Computed values

Q: What does AM05 give for Au2Ga (Fm-3m)?
A: The energy of formation is -0.1 eV/atom.

Q: What does GGA-PBEsol give for Al7NiRh2Ru4 (C2/m)?
A: The density of states within about 0.4 eV of the Fermi level is 0.335 states/eV per atom, the shear modulus (Hill average) is 123.8 GPa, the Young's modulus (Hill average) is 310.9 GPa, the Poisson's ratio (Hill average) is 0.255, the longitudinal speed of sound in a polycrystal is 6.921 km/s and the transverse speed of sound in a polycrystal is 3.967 km/s.

Q: What does PBEsol+DMFT give for BaNbO8P2 (P-3m1)?
A: The largest lasting moment of a d shell in the paramagnet is 0.883 μB and the largest instantaneous moment of a d shell is 1.487 μB.

Q: What does r²SCAN give for CMoSi2TaY2 (Cm)?
A: The density is 6.845 g/cm³, the mean distance to the nearest neighbour is 2.321 Å, the lattice constant a is 11.23 Å, the lattice constant b is 3.848 Å, the lattice constant c is 7.190 Å and the β of the conventional cell is 125.2 °.

Task: estimate the SevenNet-l3i5 (machine-learned potential) result for Al2AsSb (R3m).
Answer: shear modulus (Hill average) 23.11 GPa, Young's modulus (Hill average) 60.94 GPa, elastic constant C11 86.63 GPa, elastic constant C12 37.52 GPa, elastic constant C13 38.90 GPa and elastic constant C33 100.4 GPa

Task: estimate the GGA-PBEsol result for AlAs3BIn (Pm) (Pm order with 56% unlike pairs).
Answer: density of states within about 0.4 eV of the Fermi level 0.063 states/eV per atom and energy relative to the P3m1 order with 33% unlike pairs -56.04 meV/atom

Q: What does PBEsol+D3(BJ) give for CH3I (P21/c)?
A: The hole mass (harmonic mean over directions) is 1.504 m_e.

Q: What does r²SCAN give for Hg2Mg2Te5Zn (R3m) (R3m order with 25% unlike pairs)?
A: The volume is 33 Å³/atom.

Q: What does GGA-PBEsol give for CaInSSe (R3m)?
A: The density of states within about 0.2 eV of the Fermi level is 0.707 states/eV per atom and the mean Fermi velocity is 2.390 10⁵ m/s.

Q: What does PBEsol+SOC give for B20 AlPt?
A: The density of states within about 0.2 eV of the Fermi level is 0.202 states/eV per atom.

Q: What does r²SCAN give for Al3FePd2 (P4/mmm)?
A: The lowest optical phonon at the zone centre (negative if imaginary) is 92.34 cm⁻¹.

Task: estimate the r²SCAN result for Al4PdSc5 (P4/mmm) (on the lattice of Sc5PdGa4).
Answer: bulk modulus 96 GPa

Task: estimate the HSE06+D3 result for RuO4 (ruthenium(VIII) oxide) (C2/c) (at 2 GPa) (remark: doubtful).
Answer: hole mass (harmonic mean over directions) 4.373 m_e

Q: What does r²SCAN give for BiCsHIn (P3m1) (+1% biaxial strain in the (0001) plane)?
A: The onset of strong absorption (10 per μm) is 1.545 eV, the reflectance at 589 nm is 31.21 %, the refractive index at 589 nm is 3.345, the extinction coefficient at 589 nm is 0.755, the refractive index at 193 nm is 0.811 and the extinction coefficient at 193 nm is 1.678.

Task: estimate the r²SCAN result for C3Cr4O (Cmmm).
Answer: net moment 1.2 μB/atom

In the lab, unstrained Bi2S3 (Pnma) shows a volume of 25.36 Å³/atom (diffraction).
Task: estimate the PET-OMAD-S (machine-learned potential) result for Bi2S3 (P31c) (+1.6% biaxial strain in the (0001) plane).
Answer: volume 26 Å³/atom

Q: What does BEEF-vdW give for RuCo4NiPt2 (R-3m) (remark: doubtful: it includes the strain energy of another functional's geometry)?
A: The energy of formation is 0.2 eV/atom.

Q: What does HSEsol give for CMn2Sn2Zr2 (I4/mmm)?
A: The calculated band gap is 0.0 eV.

Task: estimate the MS-PBEl result for ScAgSe2 (P3m1).
Answer: calculated band gap 1.5 eV

Task: estimate the PET-OMAD-S (machine-learned potential) result for SnSi5CGe5 (P3m1).
Answer: shear modulus (Hill average) 38.21 GPa, Young's modulus (Hill average) 98.50 GPa, elastic constant C11 122.9 GPa, elastic constant C12 52.85 GPa, elastic constant C13 46.42 GPa and elastic constant C33 166.9 GPa

Q: What does SevenNet-l3i5 (machine-learned potential) give for Al4GdGe2Pt (R-3m)?
A: The volume is 20 Å³/atom.

Task: estimate the r²SCAN result for Sb4W5 (I4/m).
Answer: volume 22 Å³/atom

Task: estimate the GGA-PBEsol result for Co5Fe2Ni5 (C2/m) (remark: without LO-TO splitting).
Answer: top optical phonon 283 cm-1

Q: What does HISS give for Cu2Lu2PbS6Sr (Amm2)?
A: The calculated band gap is 2.9 eV.

Q: What does mBJ give for Ta2O5 (tantalum(V) oxide) (Pbam) (-1% uniaxial strain along [100]) (remark: doubtful)?
A: The hole mass (harmonic mean over directions) is 5.284 m_e.

Task: estimate the r2SCAN+SOC result for Rh (Im-3m) (remark: doubtful).
Answer: net moment 0.8 μB/atom

Task: estimate the PET-OMat-S (machine-learned potential) result for AlFe2Ti (P4/mmm) (-1.5% biaxial strain in the (100) plane) (remark: without LO-TO splitting).
Answer: top optical phonon 370 cm-1

Q: What does PBEsol+DMFT give for CoCu5Ni6 (Immm)?
A: The largest lasting moment of a d shell in the paramagnet is 1.300 μB, the largest instantaneous moment of a d shell is 1.731 μB and the mass enhancement of the quasiparticles is 2.833.

Q: What does LDA give for Zr2Si (dizirconium silicide) (P63/mmc) (remark: doubtful: it includes the strain energy of another functional's geometry)?
A: The energy relative to the I4/mcm structure is 160.7 meV/atom.

Q: What does r²SCAN give for BrCl4InK4 (Cm)?
A: The volume is 32 Å³/atom.

When SrTa2O6 (Pnma) is measured, the band gap is 4.4 eV (powder, diffuse-reflection absorption spectroscopy).
Task: estimate the HSE06 result for SrTa2O6 (strontium metatantalate) (C2/m).
Answer: calculated band gap 5.8 eV

Task: estimate the r²SCAN result for VFe (P4/mmm) (remark: doubtful: the cell is unstable against strain in DFT).
Answer: elastic constant C11 373.3 GPa, elastic constant C12 49.08 GPa, elastic constant C13 90.47 GPa, elastic constant C33 294.4 GPa and elastic constant C44 61.90 GPa